First-principles data

[r2SCAN+rVV10] Pt3ZrTeSe7 [P3m1], at 1 GPa: cell volume per atom = 22.3 Å³ per atom
[r2SCAN meta-GGA] LiLa2FeO6 [R-3] (remark: not the ground state): cell volume per atom = 11.2 Å³ per atom
[r2SCAN meta-GGA] ZrGaNi6 [P4/mmm]: cell volume per atom = 11.9 Å³ per atom
[SevenNet-0 (machine-learned potential)] FeNiMn2O6 [R3] (remark: not the ground state): cell volume per atom = 10.2 Å³ per atom
[DFT (PBEsol)] Ba3Pb2Ge2 [Immm]: cell volume per atom = 34.8 Å³ per atom
[r2SCAN meta-GGA] Pt2Sn3 [P2_1/m], (010) in-plane biaxial strain of -1.5%: cell volume per atom = 22.7 Å³ per atom; vs observed: unstrained Pt2Sn3 (P63/mmc): volume = 21.08 Å³/atom (diffraction)
[HSE06+D3] C18H4F4N4Se4 [P-1]: cell volume per atom = 13.2 Å³ per atom
[HSE06+D3] LiCdI3 [C2/m], -0.8% uniaxial strain along [100]: cell volume per atom = 37.8 Å³ per atom
[DFT (PBEsol)] Sn2Pb2GeSTe4 [Imm2]: cell volume per atom = 30.0 Å³ per atom
[DFT-LDA] Os2CoGe [F-43m]: cell volume per atom = 13.2 Å³ per atom
[DFT (PBEsol)] MnP-type zirconium monotelluride: cell volume per atom = 23.8 Å³ per atom; vs observed: volume = 24.20 Å³/atom (293 K, diffraction)
[r2SCAN meta-GGA] VMoB3 [Amm2], Amm2 order with 56% unlike pairs: cell volume per atom = 8.8 Å³ per atom